Q: What does PBEsol give for Na₂SnTeO₆ (R3̄)?
A: The arithmetic mean of the Voigt and Reuss shear moduli is 71.29 GPa, the E_Hill is 182.8 GPa, the c11 is 261.5 GPa, the c12 is 91.11 GPa and the c13 is 82.49 GPa.

Q: What does PBEsol give for HfO2 (P42/nmc)?
A: The arithmetic mean of the Voigt and Reuss shear moduli is 77.92 GPa, the E_Hill is 207.7 GPa, the c11 is 402.3 GPa, the c12 is 244.9 GPa and the c13 is 70.79 GPa.
Experiment gives HfO2 (P21/c) a shear modulus of 109.2 GPa (powder, sonic resonance at room temperature). Experiment gives HfO2 (phase not stated) a Young's modulus of 220 GPa.

Q: What does CHGNet 0.3.0 (machine-learned potential) give for rock-salt magnesium oxide?
A: The arithmetic mean of the Voigt and Reuss shear moduli is 78.27 GPa, the E_Hill is 194.7 GPa, the c11 is 214.6 GPa, the c12 is 82.65 GPa, the c44 is 87.73 GPa and the isotropic Poisson ratio (VRH) is 0.244.
Experimentally, it has a shear modulus of 130.3 GPa (periclase, 298 K), a Young's modulus of 300 GPa (rock-salt), a C11 of 289.2 GPa (single crystal, 298 K), a C12 of 95.3 GPa (periclase, single crystal, 298 K), a C44 of 160 GPa (rocksalt, extrapolated to athermal (static) limit) and a Poisson's ratio of 0.18 (295 K, Voigt-Reuss-Hill average of measured elastic constants).

Q: What does PBE give for copper scandium oxide (P6₃/mmc) (fixed CuGaO₂ cell)?
A: The arithmetic mean of the Voigt and Reuss shear moduli is 36.57 GPa, the E_Hill is 103.9 GPa, the c11 is 294.2 GPa, the c12 is 133.2 GPa and the c13 is 163.0 GPa.

Q: What does PET-MAD-S 1.6 (machine-learned potential) give for Cs₂AuSbI₆ (P4/mmm)?
A: The arithmetic mean of the Voigt and Reuss shear moduli is 9.64 GPa, the E_Hill is 24.98 GPa, the c11 is 50.18 GPa, the c12 is 12.79 GPa, the c13 is 12.38 GPa and the c33 is 22.19 GPa.

Task: estimate the PET-MAD-S 1.6 (machine-learned potential) result for platinum (Fm3̄m).
Answer: arithmetic mean of the Voigt and Reuss shear moduli 29.00 GPa, E_Hill 83.26 GPa, c11 242.2 GPa, c12 201.1 GPa and c44 36.51 GPa
Measurements on Pt (Fm-3m) find a shear modulus of 64 GPa (approximate, depends on sample preparation), a Young's modulus of 168 GPa (isotropic), a C11 of 346.7 GPa (cubic, single crystal), a C12 of 251 GPa (cubic, single crystal, 298 K) and a C44 of 76.5 GPa (fcc).

Task: estimate the PBE result for Al₂AsBi (P3m1) (remark: doubtful).
Answer: arithmetic mean of the Voigt and Reuss shear moduli 23.73 GPa, E_Hill 61.31 GPa, c11 80.79 GPa, c12 40.83 GPa, c13 23.18 GPa and c33 105.6 GPa

Task: estimate the r2SCAN+rVV10 result for In₃GaSb₄ (P4̄3m).
Answer: arithmetic mean of the Voigt and Reuss shear moduli 23.68 GPa, E_Hill 60.77 GPa, c11 68.55 GPa, c12 35.74 GPa, c44 30.29 GPa and isotropic Poisson ratio (VRH) 0.283

Q: What does MACE-MPA-0 (machine-learned potential) give for zinc-blende hafnium carbide?
A: The arithmetic mean of the Voigt and Reuss shear moduli is 48.23 GPa, the E_Hill is 130.2 GPa and the E − E_rocksalt is 653.3 meV per atom.
As measured, HfC (Fm-3m) has a Young's modulus of 421 GPa (298 K). As measured, HfC (rock salt, Fm-3m) has a shear modulus of 179 GPa.

Task: estimate the PET-OMat-S (machine-learned potential) result for Zn2HgTe3 (I-4m2).
Answer: arithmetic mean of the Voigt and Reuss shear moduli 18.34 GPa, E_Hill 47.54 GPa, c11 67.64 GPa, c12 17.63 GPa, c13 31.55 GPa and c33 53.36 GPa

Q: What does PET-OMat-S (machine-learned potential) give for CoCuGa₃ (P3m1)?
A: The arithmetic mean of the Voigt and Reuss shear moduli is 58.98 GPa, the E_Hill is 150.2 GPa, the c11 is 183.2 GPa, the c12 is 79.75 GPa, the c13 is 56.15 GPa and the c33 is 247.3 GPa.

Task: estimate the PET-OMat-S (machine-learned potential) result for YHfNbAl (Pmm2).
Answer: arithmetic mean of the Voigt and Reuss shear moduli 13.37 GPa, E_Hill 38.04 GPa, isotropic Poisson ratio (VRH) 0.423, longitudinal wave speed c_L in a polycrystal 3.675 km/s, shear sound speed (polycrystalline) 1.343 km/s and Debye temperature Θ_D from the average sound velocity 162.8 K